| compound | space group | system | functional | remark | result | experiment |
|---|---|---|---|---|---|---|
| ordered Sc0.5Al0.5N | Pna2_1, orthorhombic | (010)-oriented surface, 10.3 Å thick film | r²SCAN | - | surface energy 1.9 J/m^2 | - |
| TaWCo6 | P4/mmm, tetragonal | neutral missing Co atom (next to 8 Co and 4 Ta), (001) biaxial strain ε = -3.6%, 32-atom cell, relative to the pure elements | PBEsol | - | defect formation energy 1.6 eV | - |
| VMoN2 | P6_3/mmc, hexagonal | neutral missing Mo atom, 32-site supercell | r²SCAN | - | DOS within ~0.4 eV of EF 0.255 states/eV per atom | - |
| WSTe | Cm, monoclinic | 2D form, 1 monolayer | LDA | - | calculated minimum direct band gap 1.530 eV | - |
| ordered Ga0.5Al0.5 | Aem2, orthorhombic | (100)-oriented surface, 18.3 Å thick film | r²SCAN+D3(BJ) | - | WF 4.3 eV | - |
| B3N2P | P3m1, trigonal | neutral missing P atom, 24-site supercell | r²SCAN | - | average outward relaxation of the first-neighbor shell around the defect -0.064 Å; largest atomic shift in the host crystal 0.207 Å | - |
| Pd4SiGe3 | Pm | - | PBE | doubtful: it includes the strain energy of another functional's geometry | energy relative to the composition-weighted average of PdSi and PdGe in their Pnma forms 4.671 meV per atom | - |
| rutile WO2 | P42/mnm | - | PBE | - | atomic volume 11 Å³/atom | WO2 (P21/c): volume 11.09 Å³/atom (diffraction) |
| Pt3NiAl6 | P3m1, trigonal | Pt-site Au (site 2 of 3), 1 out of 9 | MACE-MPA-0 (machine-learned potential) | - | energy of substitution 1.5 eV | - |
| InOCl | Pmmn | sheet, 2 layers | PBE+D3(BJ) | - | average nearest-neighbour interatomic distance 2.279 Å; separation of the outermost nuclei along the surface normal 13.77 Å; mean interlayer distance 8.111 Å | - |
| YInN2 | P4/mmm | (110) surface, 7.2 Å film | PBEsol | - | calculated VBM–CBM gap 0.0 eV | - |
| CsCl | - | (110) film, about 14 Å thick, with Br for the outermost Cl | PBEsol | - | E_vac − E_CBM 1.2 eV | - |
| cubic germanium(II) telluride | Fm-3m, cubic | (100)-oriented surface, 12.0 Å thick film | PBE+rVV10L | - | calculated VBM–CBM gap 0.4 eV | bulk GeTe (distorted rock salt, R3m): band gap 0.6 eV |
| CaMoO4 (calcium molybdenum oxide) | I4_1/a, tetragonal | (001)-oriented surface, 11.1 Å thick film | LDA | - | VBM depth below vacuum 7.6 eV | - |
| Ti3CN2 | P-3m1, trigonal | neutral missing Ti atom (next to 3 C and 3 N), relative to the pure elements, supercell of 24 atoms | r²SCAN | - | defect formation energy 5.3 eV | - |
| 2H-tungsten(IV) sulfide | - | 2D form, 2-layer-thick film | r²SCAN+rVV10 | - | VBM depth below vacuum 5.6 eV | WS2 (R3m): ionisation energy 5.74 eV (film, 1 layer) |
| ordered In0.5Ga0.5S | P-3m1, trigonal | - | HSE06@PBE | - | calculated minimum direct band gap 1.709 eV | - |
| BN | P-6m2 | sheet, 1 layer | HSE06 | - | VBM depth below vacuum 6.7 eV | - |
| bcc Fe | Im-3m | (001) surface, 9.9 Å film | PBE | - | WF 3.9 eV | work function 4.4 eV ((001) face, approximate value) |
| Zr3NbN4 | I4/mmm, tetragonal | neutral missing Zr atom (site 3 of 3), 32-site supercell | PBE | - | DOS within ~0.4 eV of EF 0.387 states/eV per atom | - |
| WMo3 | R-3m | (0001) surface, 5.5 Å film | r²SCAN | - | calculated VBM–CBM gap 0.0 eV | - |
| ordered W0.5Mo0.5Te2 | Pm, monoclinic | 2D form, 2-layer-thick film | optB88-vdW | - | DOS within ~0.2 eV of EF 0.214 states/eV per atom | - |
| SiSn | Imm2 | (100) surface, 8.4 Å film, hydrogen-capped | LDA | - | VBM depth below vacuum 4.6 eV | - |
| wurtzite indium monoarsenide | - | (10-10)-oriented surface, 14.9 Å thick film | HSE03 | - | E_vac − E_CBM 4.2 eV | InAs (cubic, F-43m): electron affinity 4.9 eV |